Calculated properties

Crystal & Symmetry & Theory & Bulk modulus K [GPa] & expt. \\
\hline
C₃H₃O₂N₄I & P-1 & r2SCAN+rVV10 & 15 & - \\
AgGaP₂Se₆ & P-31c & r2SCAN+rVV10 & 31 & - \\
SrIr3Si2 & P6/mmm & DFT-r2SCAN & 190 & - \\
SrZn₂Al₂ & I4/mmm & DFT-r2SCAN & 57 & - \\
Ho2Cr2C3 & C2/m & DFT-r2SCAN & 160 & - \\
TiTaSn₄ & I4/mcm & DFT-r2SCAN & 97 & - \\
A15 Mo₃Ir & - & DFT-r2SCAN & 299 & - \\
Na₁₀Be₄Si₄O₁₇ & P-43m & DFT-r2SCAN & 76 & - \\
La₄In & P2₁/c & DFT-r2SCAN & 34 & - \\
Ba₃ScSn₂O₉ & P-3m1 & DFT-r2SCAN & 146 & - \\
YbZn₂Sb₂ & P-3m1 & r2SCAN+rVV10 & 55 & - \\
YCu₂In₅ & Immm & DFT-r2SCAN & 73 & - \\
Y₃Te₄ & C2/m & r2SCAN+rVV10 & 42 & - \\
KV(SO₄)₂ & R-3 & r2SCAN+U & 27 & - \\
Mg₂FeH₆ & Fm-3m & DFT-r2SCAN & 85 & bulk modulus = 75.4 GPa (powder, high-pressure synchrotron X-ray diffraction) \\
HfIr₇ & Fm-3m & DFT-r2SCAN & 335 & - \\
HfTiNi₄Al₂ & P4/mmm & DFT-r2SCAN & 177 & - \\
Zn₂Ge₂AsP₃ & C2 & DFT-r2SCAN & 81 & - \\
Nd₄MgIr & F-43m & DFT-r2SCAN & 53 & - \\
BaAsO₃ & P1 & DFT-r2SCAN & 27 & - \\
Fe₂Pd₈Sn & C2/m & DFT-r2SCAN & 170 & - \\
Ba2NiPdIn4 & Amm2 & DFT-r2SCAN & 46 & - \\
Bi₂NiTiO₆ & R3 & r2SCAN+U & 112 & - \\
Ti2SeS3 & Pm & r2SCAN+rVV10 & 40 & - \\
Zr2InB2 & Cmmm & DFT-r2SCAN & 117 & - \\
LiCrSi₂O₆ & C2/c & r2SCAN+U & 136 & - \\
SrCa2VF8 & P2/m & r2SCAN+U & 83 & - \\
LaPdGe₃ & I4mm & DFT-r2SCAN & 96 & - \\
Co6Al19 & C2/m & DFT-r2SCAN & 129 & - \\
MnNiRuSn & F-43m & DFT-r2SCAN & 177 & - \\
PdSe & P4₂/m & DFT-r2SCAN & 103 & - \\
Y₂ZrCu & P4/mmm & DFT-r2SCAN & 65 & - \\